Simulation summary

| Formula | Symmetry | Case | experiment | Functional | Remark | Result |
|---|---|---|---|---|---|---|
| CdGe2In2 | I41/amd, No. 141 | - | - | rSCAN | doubtful: it includes the strain energy of another functional's geometry | ΔEf 0.28 eV per atom |
| M'-O4TaY | - | -3% biaxial strain in the (100) plane | unstrained O4TaY (P2/c): volume 12.21 Å³/atom (diffraction) | MACE-MPA-0 (machine-learned potential) | - | atomic volume 12.2 A^3/atom |
| InSb | Immm, No. 71 | - | - | DFT-LDA | doubtful: it includes the strain energy of another functional's geometry | total energy per atom referenced to the wurtzite (B4) structure 60.53 meV/atom |
| AlAs2In2P | I-4m2, No. 119 | on the lattice of In2GaPAs2 | - | PET-OMat-S+D3(BJ) (machine-learned potential) | - | Hill shear modulus 30.18 GPa; polycrystalline Young's modulus (Hill) 77.81 GPa; elastic stiffness constant C11 109.2 GPa; elastic stiffness constant C12 26.80 GPa; elastic stiffness constant C13 48.32 GPa; elastic stiffness constant C33 87.70 GPa |
| Cd3SSe2 | Cm | - | - | DFT (r2SCAN) | - | CBM effective mass 0.11 m₀ |
| MgZn4O5 | R3m | - | - | MACE-MPA-0 (machine-learned potential) | without LO-TO splitting | top zone-centre optical mode 548 cm⁻¹ |
| GaP5Sr6 | P63/mcm, No. 193 | - | - | PET-OMAD-S (machine-learned potential) | - | Hill shear modulus 22.74 GPa; polycrystalline Young's modulus (Hill) 56.41 GPa; elastic stiffness constant C11 66.80 GPa; elastic stiffness constant C12 17.43 GPa; elastic stiffness constant C13 21.55 GPa; elastic stiffness constant C33 72.05 GPa |
| ordered Sc0.25Ga0.25Al0.5N | P-42m, No. 111 | -0.8% biaxial strain in the (001) plane | - | PET-MAD-S 1.6 (machine-learned potential) | - | atomic volume 11.6 A^3/atom |